Within DFT (r2SCAN), Ce2Zn5Pb (space group No. 63) is found to have a states at Fermi level with spin-orbit coupling of 0.58 per eV per atom.
Within DFT (r2SCAN), Ni2B (space group No. 225) is found to have a shear modulus of 82.6 GPa, a Young's modulus of 223 GPa, a Poisson ratio of 0.35, a density of 7.62 g/cm³, a hydrostatic bulk modulus of 248 GPa and a universal anisotropy index of 3.9. Measurements on Ni2B (I4/mcm) find a density of 7.9 g/cm³ (298 K) and a bulk modulus of 236.8 GPa (powder, high-pressure X-ray diffraction).
Within DFT (r2SCAN), NaLiGeF6 (space group No. 149) is found to have a field gradient Vzz (Na) of -0.28 ×10²¹ V/m², a field gradient's asymmetry (Na) of 0.00, a quadrupole coupling size (Na) of 0.695 MHz, a highest NQR line (Na) of 0.348 MHz, a field gradient Vzz (Li) of -0.011 ×10²¹ V/m² and a field gradient's asymmetry (Li) of 0.00.
Within hybrid DFT (HSE06), Y4Bi3As (space group Cmmm) is found to have a computed band gap with spin-orbit coupling of 0.00 eV.
TlHg3Cl7 (space group No. 12) was studied in r²SCAN+rVV10 shifted to the HSE06 gap, where its refractive index at 589 nm (at 40° from a) equals 1.94, its refractive index at 589 nm (along b) equals 2.02 and its refractive index at 589 nm (at 32° from c) equals 2.24.
RbGd2Ag3Te5 (space group Cmcm) was studied in r²SCAN+rVV10, where its mean Bader charge (Rb) equals 0.80 e, its mean Bader charge (Ag) equals 0.10 e, its mean Bader charge (Gd) equals 1.74 e and its mean Bader charge (Te) equals -0.92 e.
TmYCr2O8 (space group No. 22) was studied in r²SCAN+U (remark: 4f levels left out), where its computed least direct gap equals 0.62 eV.
SrCr2F6 (space group No. 12) was studied in hybrid DFT (HSE06), where its computed least direct gap equals 3.91 eV.
Cd3BeSe4 (space group No. 215) was studied in r²SCAN+rVV10, where its mean Bader basin volume (Cd) equals 21.7 Å³, its mean Bader basin volume (Be) equals 2.5 Å³ and its mean Bader basin volume (Se) equals 33.2 Å³.
Ba6Te5Se (space group No. 12) was studied in r²SCAN+rVV10, where its energy above hull equals 9 meV/atom, its cohesive energy equals 4.53 eV/atom, its density equals 5.08 g/cm³ and its formation energy with spin-orbit coupling equals -2.146 eV/atom.
Within r²SCAN+rVV10, Rb2Zn5Sb4 (space group Cmcm) is found to have a volume of 26.2 Å³/atom. Measurements on Rb2Zn5Sb4 (Cmcm) find a volume of 26.49 Å³/atom (200 K, diffraction).
Within r²SCAN+rVV10, C20H26N4 (space group No. 2) is found to have a bulk over shear modulus of 2.40, a longitudinal sound speed of 3.93 km/s, a transverse sound speed of 2.03 km/s, a mean sound speed of 2.28 km/s, a Debye temperature of 334 K and a minimum lattice thermal conductivity of 1.1 W/(m K).
Ag2NiFeF7 (space group No. 74) was studied in r²SCAN+U, where its elastic constant (C44) equals 31.0 GPa, its elastic constant (C55) equals 26.4 GPa and its elastic constant (C66) equals 35.7 GPa.
ScTi2GaC (space group No. 123) was studied in DFT (r2SCAN), where its nearest neighbours (Ti–C) equals 2.09 Å, its nearest neighbours (Sc–C) equals 2.19 Å and its nearest neighbours (Sc–Ga) equals 2.96 Å.
Within DFT (r2SCAN), CaZn2GaGe (space group No. 44) is found to have a bulk modulus of 66 GPa.
Within DFT (r2SCAN), Co2AlGe2 (space group No. 164) is found to have a unscreened plasma energy of free electrons of 4.09 eV, a least unscreened plasma energy over polarisations of 3.45 eV, a lowest plasmon of 19.57 eV, a sunlight absorbed by an opaque piece of 51 %, a daylight through a 10 nm film of 28 % and a width of hyperbolic range of 0.00 eV.
SrMnSn2Br8 (space group No. 10) was studied in r²SCAN+U+rVV10, where its electron mass (along b) equals 0.63 m_e, its electron mass (at 11° from the normal to the ab plane) equals 0.77 m_e and its electron mass (at 11° from a) equals 2.2 m_e.
C9H6N3O7Tb (space group P-1) was studied in r²SCAN+rVV10, where its elastic constant (C44) equals 23.7 GPa, its elastic constant (C55) equals 9.3 GPa, its elastic constant (C66) equals 21.9 GPa, its elastic constant (C14) equals -8.3 GPa, its elastic constant (C15) equals 1.4 GPa and its elastic constant (C16) equals -15.8 GPa.
RbAcAu2Sb2 (space group P-3m1) was studied in r²SCAN+rVV10, where its computed band gap with spin-orbit coupling equals 0.00 eV.
ScPt2Ga (space group No. 139) was studied in DFT (r2SCAN), where its computed band gap with spin-orbit coupling equals 0.00 eV.
Y6P2Te3Se (space group C2/m) was studied in r²SCAN+rVV10, where its mean Bader basin volume (Y) equals 16.2 Å³, its mean Bader basin volume (P) equals 31.5 Å³, its mean Bader basin volume (Te) equals 39.5 Å³ and its mean Bader basin volume (Se) equals 32.0 Å³.
HfPdGa2 (space group P4/mmm) was studied in DFT (r2SCAN), where its colour CIELAB (L*) equals 77, its colour CIELAB (a*) equals 1, its colour CIELAB (b*) equals 5 and its colour CIELAB (C*) equals 5.
Within DFT (r2SCAN), TlPb2NpO8 (space group No. 65) is found to have a states at the Fermi level per eV per atom of its element (Tl 6s) of 0.11, a states at the Fermi level per eV per atom of its element (Tl 6p) of 0.045, a states at the Fermi level per eV per atom of its element (Pb 6s) of 0.25, a states at the Fermi level per eV per atom of its element (Pb 6p) of 0.011, a states at the Fermi level per eV per atom of its element (Np 6d) of 0.039 and a states at the Fermi level per eV per atom of its element (Np 5f) of 0.43.
Within r²SCAN+rVV10, Ba7Bi2SbO2 (space group No. 139) is found to have a states at Fermi level with spin-orbit coupling of 0.38 per eV per atom.